DFT results

Task: estimate the LDA+U result for hcp erbium.
Answer: electronic DOS in a window of about ±0.2 eV centered on the Fermi energy 1.861 states/eV per atom, average Fermi velocity 1.584 10⁵ m/s, spin polarisation of the electronic states near the Fermi level -55.68 % and highest spin magnetic moment among all atomic sites 2.063 μB
As measured, it has an ordered moment of 9 μB (hcp, for Er, neutron diffraction).

Task: estimate the PBEsol result for CaPtGa (11-20) [P-6m2, no. 187] (10.7-Å-thick slab).
Answer: calculated band gap 0.00 eV

Q: What does HSE06 give for Cu substituting for Ni in HfCoNi4 [F-43m] (1 in 16) (remark: doubtful: it includes the strain energy of another functional's geometry)?
A: The energy of substitution is 0.38 eV.

Q: What does r2SCAN give for Nb<sub>6</sub>NiCu (100) [I4/mmm, no. 139] (6.9-Å-thick slab)?
A: The mean NN distance is 2.682 Å, the film thickness (nucleus to nucleus) is 4.665 Å and the shortest nearest-neighbor distance is 2.522 Å.

Q: What does r2SCAN give for cubic CsCdCl3 [Pm-3m]?
A: The lattice parameter along the a axis is 5.260 Å.
In experiments on CsCdCl3 (Pm-3m), a = 5.2 Å (diffraction).

Task: estimate the HSE06 result for Sc<sub>6</sub>PtCu<sub>5</sub> (010) [Cmmm, no. 65] (20.5-Å-thick slab).
Answer: work function Φ 3.57 eV

Q: What does r2SCAN+D3(BJ) give for VSn<sub>2</sub>S<sub>2</sub>Se<sub>4</sub> [Cm, no. 8]?
A: The electronic DOS in a window of about ±0.2 eV centered on the Fermi energy is 0.289 states/eV per atom, the spin polarisation of the electronic states near the Fermi level is 73.12 % and the highest spin magnetic moment among all atomic sites is 1.373 μB.

Q: What does PBEsol give for W substituting for Si in A15 Mo3Si [Pm-3n] (1 in 8)?
A: The energy of substitution is 2.52 eV.

Task: estimate the HSE06 result for In<sub>2</sub>SnBr<sub>2</sub>I<sub>2</sub> (110) [C2/m, no. 12] (12.4-Å-thick slab).
Answer: calculated band gap 2.40 eV

Q: What does LDA give for a neutral O self-interstitial in SrH<sub>4</sub>O<sub>2</sub>I<sub>2</sub> [C2/m, no. 12] (27-atom cell, μ<sub>i</sub> = μ<sub>i</sub>(pure element)) (remark: doubtful: it includes the strain energy of another functional's geometry)?
A: The formation energy E<sub>f</sub> is 0.12 eV.

Q: What does r2SCAN+SOC give for a neutral Sn monovacancy (site 2 of 6) in Sn<sub>6</sub>Ge<sub>3</sub>Si [Cm, no. 8] (30-atom cell, μ<sub>i</sub> = μ<sub>i</sub>(pure element)) (remark: doubtful: it includes the strain energy of another functional's geometry)?
A: The formation energy E<sub>f</sub> is 1.50 eV.

Q: What does PBEsol give for a neutral Zn monovacancy in HfRh<sub>2</sub>Zn [Fm-3m, no. 225] (32-atom cell, μ<sub>i</sub> = μ<sub>i</sub>(pure element))?
A: The formation energy E<sub>f</sub> is 2.55 eV.